Simulation summary

## NaLaLiInCl6 (R3, rhombohedral)
r2SCAN+rVV10 results
average volume per atom: 27 Å3/atom

## gallium(III) chloride (GaCl3) (R-3, rhombohedral), at 3 GPa
HSE06+D3(BJ) results
average volume per atom: 20 Å3/atom
experiment: GaCl3 (C2/m) at ambient pressure: volume 29.31 Å³/atom (diffraction)

## TaMoRu3Ir3 (P-6m2, hexagonal)
OFR2 results
average volume per atom: 14 Å3/atom

## YScCu2Ga2 (P-3m1, trigonal)
GGA-PBEsol results
average volume per atom: 17 Å3/atom

## Mg2Sn4Bi3As (Cm)
r2SCAN meta-GGA results
average volume per atom: 29 Å3/atom

## In2Al3N3P2 (R3m, rhombohedral)
r2SCAN meta-GGA results
average volume per atom: 16 Å3/atom

## Hf2SiAs3 (P-4m2, tetragonal)
GGA-PBEsol results
average volume per atom: 18 Å3/atom

## ordered W0.8Mo0.2 (Fmmm, orthorhombic)
PET-OMAD-S (machine-learned potential) results
average volume per atom: 16 Å3/atom

## SrPdCu4 (P-6m2)
HSE12s results
average volume per atom: 17 Å3/atom

## ScAgTe2 (R3m, rhombohedral)
DFT-LDA results
average volume per atom: 27 Å3/atom

## ordered Cd0.75Zn0.25Te0.75S0.25 (Pmm2, orthorhombic), +2% uniaxial strain along [001]
PET-OMat-S (machine-learned potential) results
average volume per atom: 32 Å3/atom

## IrSiGe (Pmn21, orthorhombic)
PET-OMat-S (machine-learned potential) results
average volume per atom: 17 Å3/atom

## MgTiIrGa (F-43m, cubic)
TM results
average volume per atom: 15 Å3/atom

## Be2Al2Si2P3N3 (P1, triclinic)
r2SCAN meta-GGA results
average volume per atom: 13 Å3/atom

## RbYSe2 (R-3m)
WC results
average volume per atom: 30 Å3/atom

## Ga2Al5As2Sb5 (R3m), +2.4% uniaxial strain along [0001]
PET-OMat-S (machine-learned potential) results
average volume per atom: 29 Å3/atom

## CdSiPBi (I212121, orthorhombic)
AM05 results
average volume per atom: 26 Å3/atom

## AlGa3TiO8 (Cm, monoclinic)
r2SCAN+D3(BJ) results
average volume per atom: 11 Å3/atom

## ordered ZnTe0.5Se0.5 (Cm, monoclinic), +0.8% biaxial strain in the (001) plane
Stillinger-Weber (force field) results
average volume per atom: 33 Å3/atom

## ordered Cd0.5Mg0.5Se0.25Te0.75 (R3m, rhombohedral)
r2SCAN meta-GGA results
average volume per atom: 33 Å3/atom

## AlPdNiIn (F-43m)
GGA-PBEsol results
average volume per atom: 15 Å3/atom

## V2W (I4/mmm, tetragonal)
PET-OMat-S (machine-learned potential) results
average volume per atom: 14 Å3/atom

## RbAgSe (P4/nmm)
HSE06 hybrid DFT results
average volume per atom: 29 Å3/atom

## Zr2GeSi2 (C2/c, monoclinic)
GGA-PBEsol results
average volume per atom: 17 Å3/atom